First-principles data

Q: What does r²SCAN give for Y2CuHfO6 in Pmc21?
A: The calculated bandgap is 1.07 eV.

Task: estimate the r2SCAN+rVV10 result for CuGa₂RhS₅ in No. 8.
Answer: calculated bandgap 1.02 eV

Q: What does G0W0 with spin-orbit coupling give for BiS₂ in No. 12?
A: The calculated bandgap is 1.27 eV.
In experiments on it, the band gap is 1.1 eV (monoclinic high-pressure phase, powder, UV-Vis-NIR spectroscopy).

Task: estimate the r2SCAN+rVV10 result for RhZrTe₄ in No. 164.
Answer: calculated bandgap 0.00 eV

Q: What does r²SCAN give for TaRh₃Si in No. 10?
A: The calculated bandgap is 0.00 eV.

Task: estimate the r²SCAN result for La₂MgIn in No. 225.
Answer: calculated bandgap 0.00 eV

Task: estimate the r²SCAN result for CaYH₄ in No. 123.
Answer: calculated bandgap 0.00 eV

Task: estimate the r²SCAN result for PdO2 in P42/mnm (no spin).
Answer: calculated bandgap 0.00 eV